Calculated properties

Ba1 Si2 (P6_3/mmc, hexagonal), using the SrSi2 cell parameters / r²SCAN / mean NN distance: 2.651 Å / mean distance d_avg of the 12 nearest atoms from the Ba site: 3.432 Å
AgCd2Ga (R3m) / PET-MAD-S 1.6 (machine-learned potential) / minimum optical phonon frequency ω_min at the Γ point (imaginary modes negative): 18.69 cm⁻¹
Br3 Cs1 Pb1 (R-3c, rhombohedral) / GW (G0W0@r²SCAN) / calculated direct gap Eg,dir: 3.401 eV
Al2 Cu3 Y1 (P6/mmm, hexagonal) / PET-OMat-S (machine-learned potential) / V/N: 16.0 Å³/atom
Cd1 Li2 Se2 Sn1 Te2 (C2, monoclinic) / PET-OMat-S (machine-learned potential) / V/N: 30.1 Å³/atom
Ca2 Mg1 S1 Te2 (Immm, orthorhombic) / r²SCAN / formation energy: -1.74 eV/atom
Al4 P3 Sb1 (Amm2, orthorhombic), uniaxial [100] strain of -1.2% / r²SCAN / minimum optical phonon frequency ω_min at the Γ point (imaginary modes negative): 67.46 cm⁻¹ / directionally averaged lattice thermal conductivity κL at 300 K: 38.03 W/m·K / isotopically pure lattice thermal conductivity κ_pure at 300 K, averaged over x, y and z: 38.65 W/m·K
H6 Lu1 Na1 Ru1 (F-43m, cubic) / SCAN / calculated E_gap: 3.18 eV
At2 Cd1 (P4_2/nmc, tetragonal) / rVV10 / V/N: 44.1 Å³/atom
Hg1 Se1 (Pmmn, orthorhombic) / PBEsol / minimum optical phonon frequency ω_min at the Γ point (imaginary modes negative): 16.70 cm⁻¹
La2Bi (I4/mmm) / PBEsol (remark: without LO-TO splitting) / highest optical phonon frequency at Γ: 117 cm⁻¹
C5 Mo1 Si3 Ti1 (P3m1, trigonal), (0001) plane strained biaxially by +1% / LDA+SOC / calculated E_gap: 0.00 eV
α-MoTe2, (0001) plane strained biaxially by -2% / rev-vdW-DF2 / V/N: 24.6 Å³/atom; vs observed: unstrained MoTe2 (P63/mmc): volume = 24.96 Å³/atom (diffraction)
Au6 Nb3 Ta1 (Amm2, orthorhombic) / HSE06 / formation energy: -0.09 eV/atom
3R-TaS2, (0001) plane strained biaxially by -2% / r²SCAN+D3(BJ) / unit-cell parameter a: 3.253 Å / unit-cell edge length c: 18.40 Å / ρ_calc: 7.242 g/cm³ / mean NN distance: 2.449 Å / distance from sulfur to the closest atom in its first coordination shell: 2.448 Å / longest S–X distance (X = first-shell neighbor): 2.450 Å; vs observed: unstrained TaS2 (3R, R3m): a = 3.32, c = 17.9 Å; unstrained TaS2 (hexagonal): density = 6.86 g/cm³ (298 K)
Mo1 Ta2 (P4/mmm, tetragonal) / r²SCAN / V/N: 17.1 Å³/atom
KBr2 (C2/m), +4.5% biaxial strain in the (100) plane / PBEsol / unit-cell parameter a: 8.244 Å / unit cell dimension b: 5.127 Å / unit-cell edge length c: 12.52 Å / ρ_calc: 2.670 g/cm³ / mean NN distance: 2.910 Å / distance from potassium to the closest atom in its first coordination shell: 3.242 Å
Ge1 Hf1 O8 Si2 (Cmmm, orthorhombic) / LDA / V/N: 9.2 Å³/atom
Ba1 La1 Si2 Zn2 (P-3m1, trigonal) / PBEsol / bulk elastic modulus: 64 GPa
La1 Ni2 Ti1 Zn1 (I-4m2, tetragonal) / OFR2 / mean density of states in a window of roughly ±0.2 eV centred on EF: 1.163 states/eV per atom
VNiGa (I4mm) / r²SCAN / ab-plane ρ × λ: 10.96 10⁻¹⁶ Ω m² / bulk resistivity × MFP, c direction: 14.66 10⁻¹⁶ Ω m²
CaMgAu2Si (I-4m2), on the lattice of CaMgAu2Al / PBEsol+D3 / mean density of states in a window of roughly ±0.2 eV centred on EF: 0.525 states/eV per atom
Al8PAs3Sb4 (R3m) / LDA / reciprocal of the direction-averaged inverse hole effective mass: 0.260 m0
Ga1 Pd2 Sr1 Zn1 (I-4m2, tetragonal) / r²SCAN+rVV10 / formation energy: -0.61 eV/atom
Rh3 Si2 (C2/m, monoclinic) / rev-vdW-DF2 / mean density of states in a window of roughly ±0.4 eV centred on EF: 0.265 states/eV per atom
Rb2NaRhI4Br2 (C2/m) / r²SCAN / V/N: 38.5 Å³/atom
Mg1 Se2 Te4 Zn5 (P3m1, trigonal) / r²SCAN (remark: without LO-TO splitting) / highest optical phonon frequency at Γ: 278 cm⁻¹
Ga3 V1 (I4/mmm, tetragonal) / HSE06 / bulk elastic modulus: 132 GPa
Cu2 Li1 Sb2 (I4/mmm, tetragonal) / r²SCAN / formation energy: -0.10 eV/atom
B4 Hf1 Y1 (P6/mmm, hexagonal) / HSE06 / V/N: 10.8 Å³/atom
BaCd2O3 (Immm) / Hartree-Fock+SOC / V/N: 16.2 Å³/atom
Hf1 P2 Y1 (C2/m, monoclinic) / HSE06 / calculated E_gap: 0.00 eV